DFT results

We ran HISS on MnNiPdS6 in P312 (remark: not the ground state) and found that its calculated band gap is 0.00 eV.
When Ga3 Gd1 O6 in R3 is calculated with r²SCAN, the mean electron effective mass is 0.29 m_e.
When TiPt2Ga in P63/mmc is calculated with BLYP, the volume is 17.3 Å³/atom.
When Hf1 Se12 Sn5 in C2 is calculated with AM05 (remark: doubtful: it includes the strain energy of another functional's geometry), the energy of mixing from SnSe2 and HfSe2 in the Fdd2 structure is 43.94 meV/atom.
When Ti5 W1 in P-1 is calculated with r²SCAN, the density of states within about 0.2 eV of the Fermi level is 1.199 states/eV per atom.
We ran CHGNet 0.3.0 (machine-learned potential) on CsCl-type RhAl (-2% biaxial strain in the (110) plane) and found that its energy relative to the unstrained cell is 7.740 meV/atom and its mean in-plane stress, positive in tension is -4.828 GPa.
We ran r²SCAN on diamond-cubic Ge in Fd-3m and found that its volume is 22.8 Å³/atom. Experimentally, it has a volume of 22.63 Å³/atom (298 K, diffraction).
When As1 Ga3 S2 in Immm is calculated with r²SCAN, the lowest optical phonon at the zone centre (negative if imaginary) is -34.34 cm⁻¹.